DFT results

Nb3AsP2 (Cm)
functional: MACE-MPA-0 (machine-learned potential)
ΔH_f: -0.87 eV per atom

Ti2IrPtSi4 (Pm), Mg substituting for Ti (site 2 of 2), 1 in 8
functional: DFT-PBEsol
mean density of states in a window of roughly ±0.4 eV centred on E_F: 0.449 states/eV per atom

Ge4Si (Imm2), neutral native Ge interstitial (Ge_i), 30-atom simulation cell
functional: DFT-HSE06
calculated widest DOS gap near the Fermi level E_F: 0.545 eV
experiment: undoped Ge0.8Si0.2 (diamond, random alloy, Fd-3m): band gap 0.85 eV (300 K)

Pt3NiAl6 (P3m1), Pt-site Pd (Pd_Pt) (site 2 of 3), 1 out of 9
functional: DFT-PBEsol
substitution energy: 0.50 eV

LaScBiAlO6 (R3)
functional: AM05
volume per atom: 13.1 Å³ per atom

chalcopyrite copper aluminium diselenide (1 1 0), d_slab = 3.9 Å
functional: DFT-PBEsol
γ_surf: 0.39 J m-2

monoclinic hafnium dioxide (0 0 1), d_slab = 5.3 Å
functional: DFT-PBE
CBM depth below vacuum: 2.75 eV
experiment: HfO2 (phase not stated): electron affinity 2.7 eV

VWCN (11-20) (R3m), d_slab = 6.0 Å
functional: r²SCAN+rVV10
work function φ: 4.39 eV

Hf2S3Se (Cm), ultrathin sheet, 1 layer thick
functional: rVV10
conduction-band effective mass: 0.38 m_e

Al7P2As5 (R3m), Al-site Hg (Hg_Al) (site 7 of 7), 1 out of 28
functional: DFT-r2SCAN
a-axis length: 3.976 Å
c lattice constant: 68.54 Å
⟨d_NN⟩ (dopant site, 4-fold coordination): 2.607 Å
change in average atomic volume: 0.669 %

rutile GeO2 (P42/mnm), (100) surface, 11.1 Å film
functional: DFT-PBEsol
γ_surf: 1.11 J m-2

BiSbSeTe2 (P2/m)
functional: r²SCAN+D3(BJ)
conduction-band effective mass: 0.10 m_e

Pt6NiIrSi8 (Cm)
functional: PET-OMat-S (machine-learned potential)
isotropic aggregate V_S: 2.474 km s⁻¹
θ_D from elastic constants: 336.1 K

ZrSiC2 (11-20) (P3m1), d_slab = 6.6 Å
functional: PBE0@PBE
calculated VBM–CBM gap: 1.54 eV

Cd2Hg2MgZn3Se8 (Cm)
functional: DFT-r2SCAN
conduction-band effective mass: 0.09 m_e

MnP-type zirconium monotelluride (0 0 1), d_slab = 14.1 Å
functional: DFT (LDA)
mean density of states in a window of roughly ±0.2 eV centred on E_F: 0.826 states/eV per atom